Mn₉AgIr₂N₃ (manganese silver iridium nitride) (P3̄m1) / SevenNet-l3i5 (machine-learned potential) / average volume per atom 12.1 Å³/atom
bcc Ni / r2SCAN / average volume per atom 10.6 Å³/atom [measured: Ni (Fm-3m): volume = 10.94 Å³/atom (293 K, diffraction)]
Cd2Zn2Te3Se (Fmm2) / Stillinger-Weber (force field) / average volume per atom 29.5 Å³/atom
CrB₄ (chromium boride) (Immm) / SevenNet-l3i5 (machine-learned potential) / average volume per atom 7.4 Å³/atom [measured: volume = 7.48 Å³/atom (293 K, diffraction)]
Al₄P₃Sb (Cm) / GFN1-xTB (tight binding) / average volume per atom 22.1 Å³/atom
Sn2Ge3 (C2/m) / PBE / average volume per atom 28.7 Å³/atom
MnWSi₂ (manganese tungsten silicide) (Amm2) / PET-OMat-S (machine-learned potential) / average volume per atom 13.1 Å³/atom
1T-TiSe₂ / LDA / average volume per atom 20.1 Å³/atom [measured: volume = 21.60 Å³/atom (diffraction)]